Task: estimate the r2SCANh result for Ta2K3AsS11 (Cc, monoclinic).
Answer: energy of formation -1.00 eV per atom

Task: estimate the LAK result for orthorhombic PdSe2 (Pbca).
Answer: energy of formation -0.32 eV per atom

Task: estimate the r2SCAN+D3 result for theta-copper dialuminide.
Answer: bulk modulus 120 GPa
Experimentally, it has a bulk modulus of 117 GPa (powder, equation of state fit).

Task: estimate the optB88-vdW result for Bi2Mg2Ca (P-3m1, trigonal).
Answer: energy of formation -0.64 eV per atom